Simulation summary

L12 PdCu3 in Pm-3m, -2% uniaxial strain along [111] by PET-OMat-S (machine-learned potential) -> ΔE vs. the undeformed cell 3.448 meV/atom, uniaxial tensile stress (negative in compression) -4.305 GPa
alpha-N in Pa-3 by GW (G0W0@HSE06) -> theoretical electronic band gap 14.20 eV [experiment: N2 (Pa-3): optical gap = 8.5 eV (film, 6 K, VUV absorption)]
trigonal SnPb2SSe2 in P-3m1 by PET-MAD-S 1.6 (machine-learned potential) -> formation energy -0.60 eV atom⁻¹
In2Pb in Fm-3m by DFT-r2SCAN -> lowest optical phonon frequency at Γ (imaginary shown as negative) 77.76 cm-1
tetragonal AuCuBa4As2 in P4/mmm by PET-OMat-S (machine-learned potential) -> formation energy -0.75 eV atom⁻¹
tetragonal Pd9CoMn2 in I4/mmm, I4/mmm site ordering, fraction of unlike pairs = 67% by DFT-r2SCAN -> electronic density of states near the Fermi level (within about 0.4 eV) 0.776 states/eV per atom, spin polarisation near the Fermi level -29.46 %, maximum spin magnetic moment on a single atom 4.095 μ_B
orthorhombic C2F3N in Cmc21, at a pressure of 3 GPa by rVV10 -> electron band mass 1.90 mₑ
monoclinic Al3InSTe5 in Cm, cell parameters taken from InSb3STe5 by rVV10 (remark: doubtful: a control may not isolate what it is meant to, or may not be quite as described) -> G_VRH 9.79 GPa, Young's modulus (Voigt–Reuss–Hill average) 24.74 GPa
rhombohedral Pt3Te2 in R32 by mBEEF (remark: doubtful: it includes the strain energy of another functional's geometry) -> formation energy -0.38 eV atom⁻¹
monoclinic Ta2PtTe6 in C2/m by DFT (LDA) -> electronic density of states near the Fermi level (within about 0.2 eV) 0.464 states/eV per atom
tetragonal InAsS4 in I-4 by DFT (LDA) (remark: doubtful) -> direction-averaged hole mass m_h (harmonic mean) 0.446 mₑ
Rh3Cu2 in R-3m by TM -> formation energy 0.05 eV atom⁻¹
monoclinic B4SbAsP2 in Pm, +3% [010]/[001] shear strain by GLLB-SC -> theoretical lowest direct band-gap energy E_dir 0.835 eV
cubic AlCo2W in Fm-3m by SevenNet-l3i5 (machine-learned potential) -> lowest optical phonon frequency at Γ (imaginary shown as negative) 30.81 cm-1
monoclinic MnAg2MgO4 in P2/m by DFT-PBEsol (remark: doubtful: the gap is so narrow that the bands may be inverted) -> electron band mass 1.14 mₑ
tetragonal TiHfSi in P4/nmm by PET-MAD-S 1.6 (machine-learned potential) -> c44 68.84 GPa, isotropic Poisson ratio (VRH) 0.295